According to sX-LDA, BaO2 [Cmcm] has a volume of 19.2 Å³/atom. In the lab, BaO2 (I4/mmm) shows a volume of 16.33 Å³/atom (diffraction). According to r2SCAN+D3(BJ), V$_2$CP$_2$ [No. 12] has a volume of 11.3 Å³/atom. According to PET-OMat-S (machine-learned potential), In$_5$P$_3$S$_3$ [No. 25] has a volume of 27.6 Å³/atom. According to rVV10, SnBrI$_3$ [No. 4] has a volume of 42.8 Å³/atom. At the HSE03 level, V$_3$C$_2$N [No. 12] shows a volume of 8.6 Å³/atom. According to BEEF-vdW, Al$_9$TaTi$_2$ [No. 69] has a volume of 15.9 Å³/atom. At the r2SCAN+D3(BJ) level, cinnabar-type mercury selenide shows a volume of 26.4 Å³/atom. When HgSe (F-43m) is measured, the volume is 28.15 Å³/atom (diffraction). According to HSE06 hybrid DFT, hcp Ir [P63/mmc] has a volume of 14.1 Å³/atom. Measurements on Ir (Fm-3m) find a volume of 14.15 Å³/atom (diffraction). At the PET-OMat-S (machine-learned potential) level, NaIrTe2 [P63/mmc] (+0.75% biaxial strain in the (0001) plane) shows a volume of 26.7 Å³/atom. According to r2SCAN+rVV10, GaAlTe$_3$ [No. 36] has a volume of 29.3 Å³/atom. At the DFT-LDA level, ZrTiB4 [Immm] shows a volume of 9.1 Å³/atom. According to SevenNet-0 (machine-learned potential), BeBa$_3$N$_2$O [No. 123] has a volume of 21.4 Å³/atom. At the r2SCAN meta-GGA level, strontium aluminate [No. 62] shows a volume of 10.2 Å³/atom. In the lab, SrAl2O4 (P21) shows a volume of 13.71 Å³/atom (diffraction). At the r2SCAN meta-GGA level, InAu$_3$Sc$_4$ [No. 166] (pressurized to 4.5 GPa) shows a volume of 19.3 Å³/atom. According to HSE06 hybrid DFT, Be$_3$HgS$_2$Se$_2$ [No. 25] has a volume of 18.2 Å³/atom. According to PET-OMAD-S (machine-learned potential), Ga$_2$PBi [No. 122] has a volume of 25.0 Å³/atom. According to PET-OMat-S (machine-learned potential), Co$_6$Rh$_3$Pd [No. 38] has a volume of 12.4 Å³/atom. At the HSE12s+SOC level, ZrWSn2S8 [C2/m] shows a volume of 23.2 Å³/atom. At the DFT-LDA level, AgAsO$_3$ [No. 12] shows a volume of 11.9 Å³/atom. Experiment gives AgAsO3 (Pca21) a volume of 13.57 Å³/atom (diffraction). At the WC level, K$_4$Na$_2$PBi [No. 187] shows a volume of 34.4 Å³/atom. At the DFT (PBEsol) level, L12 Pt$_3$Zr [No. 221] shows a volume of 16.0 Å³/atom. Experiment gives it a volume of 15.88 Å³/atom (diffraction). At the r2SCAN meta-GGA level, Ti$_2$PbBaO$_6$ [No. 25] shows a volume of 12.9 Å³/atom. According to r2SCAN+SOC, diniobium nitride [No. 166] (pressurized to 8 GPa) has a volume of 13.2 Å³/atom. According to B1WC, ordered MgSi$_{0.5}$Ge$_{0.5}$P$_2$ [No. 82] has a volume of 21.0 Å³/atom.